HSE06 with spin-orbit coupling run on Sr2ZnSn2OS6 in P-421m, single point on the r2SCAN geometry finished: calculated VBM–CBM gap = 3.12 eV; vs experiment: band gap = 3.52 eV
revPBE+D3 run on Sc5Ge3 in P63/mcm finished: enthalpy of formation = -0.95 eV/atom
BLYP run on Ce3Ga3Ge2O10S3 in P-62c finished: Ce spin moment = 0.93 μ_B
r2SCANh run on defect chalcopyrite mercury indium selenide, r2SCAN+rVV10 optimized structure finished: calculated minimum direct band gap = 1.52 eV; vs experiment: band gap = 1.58 eV (experimental column of Table 2)
r2SCAN+D4 run on tenorite (cupric oxide) (remark: the highest polar mode's) finished: zone-centre transverse optical phonon frequency = 540 cm^-1
revTPSS run on CsCeCdSe3 in Cmcm finished: Ce spin moment = 0.99 μ_B
B3LYP run on C15 ZrFe2 finished: net magnetization = 1.34 Bohr magnetons per atom; vs experiment: saturation moment per atom = 1.04 μB (cubic Laves, polycrystal, 4.2 K, saturation magnetization)
r2SCAN0 run on half-Heusler HfPdSn in F-43m finished: calculated minimum direct band gap = 2.63 eV
GGA-PBE run on bismuth thiophosphate (BiPS4) in Ibca finished: volume per atom = 25.4 A^3/atom; vs experiment: volume = 24.13 Å³/atom (diffraction)
revPBE run on mullite-type BiMn2O5 finished: calculated minimum direct band gap = 1.07 eV; vs experiment: band gap = 1.2 eV (approximate value)
HSEsol run on Ni2TaAl in Fm-3m finished: enthalpy of formation = -0.51 eV/atom
evGW0 run on BiCdO2Cl in P21/m, r2SCAN+rVV10 optimized structure finished: calculated minimum direct band gap = 4.89 eV